First-principles data

We ran HSE06 hybrid DFT on Ca5ZnPb3 in No. 193 and found that its density of states within about 0.4 eV of the Fermi level is 0.476 states/eV per atom.

When a 2D slab of platinum(IV) sulfide is calculated with HSE12, the ionization energy is 7.23 eV.

We ran MS0 on a (110) slab of Rb2TeSe2 in No. 36 (19.0 Å film) and found that its theoretical band gap is 1.41 eV.

When Si_Al (site 1 of 2) in ordered In0.375Ga0.375Al0.25As in No. 8 (1 in 6) is calculated with MS1, the theoretical gap between filled and empty levels is 0.000 eV.

Experiment gives Ga2Te5 (I4/m) a smallest direct gap of 1.36 eV (film, optical absorption corrected for scattering). When a 2D slab of digallium pentatelluride in No. 36 (2 layers) is calculated with rev-vdW-DF2, the theoretical band gap is 0.74 eV.

We ran mBEEF on neutral V_Mo (next to 6 C) in CrMoCN in No. 164 (32-atom cell, from the pure elements) (remark: doubtful: it includes the strain energy of another functional's geometry) and found that its defect formation energy is 3.82 eV.

We ran r2SCAN meta-GGA on a (100) slab of NbNiSi in No. 62 (9.3 Å film) and found that its work function is 3.19 eV.

When a (110) slab of RuPtNiAl3 in No. 99 (8.6 Å film) is calculated with r2SCAN meta-GGA, the work function is 4.87 eV.

We ran HISS on a neutral S vacancy (site 2 of 2) in Cd5ZnS2Te4 in Pm (24-atom cell) and found that its theoretical widest gap near the Fermi level is 1.762 eV and its theoretical gap between filled and empty levels is 1.762 eV.

We ran B3LYP on neutral P_Fe in grattarolaite (Fe3PO7) in No. 160 (33-atom cell) (remark: not the ground state) and found that its theoretical widest gap near the Fermi level is 1.311 eV, its theoretical gap between filled and empty levels is 0.000 eV, its net spin moment of the cell is 38 μB and its largest spin moment on one atom is 4.162 μB.

When the (110) surface of CsRb4Br5 in I4/mmm (13.9 Å film) is calculated with mBEEF, the ionization energy is 6.21 eV.

When Bi_Si in UOs2Si2 in No. 69 (1 in 16) is calculated with GGA-PBEsol, the lattice constant a is 5.835 Å, the lattice constant b is 5.846 Å, the lattice constant c is 9.643 Å, the mean distance from the doped site to its 5 nearest neighbours is 2.631 Å and the change in volume per atom is 2.118 %.

We ran r2SCAN meta-GGA on silver metasilicate in No. 59 and found that its energy of formation is -1.48 eV/atom.

When H_O (site 2 of 4) in copper(II) selenate in No. 2 (1 in 24) is calculated with r2SCAN meta-GGA, the theoretical widest gap near the Fermi level is 1.322 eV and the theoretical gap between filled and empty levels is 1.322 eV.

We ran MEAM (force field) on a (100) slab of Ni3Cu4 in No. 12 (16.1 Å film) and found that its surface energy is 1.68 J/m2.

We ran vdW-DF-cx on a (001) film of Ba3Pd3Cu (about 15 Å thick (on the ordered crystal's own axes), with Pt for the outermost Pd) and found that its work function is 1.61 eV.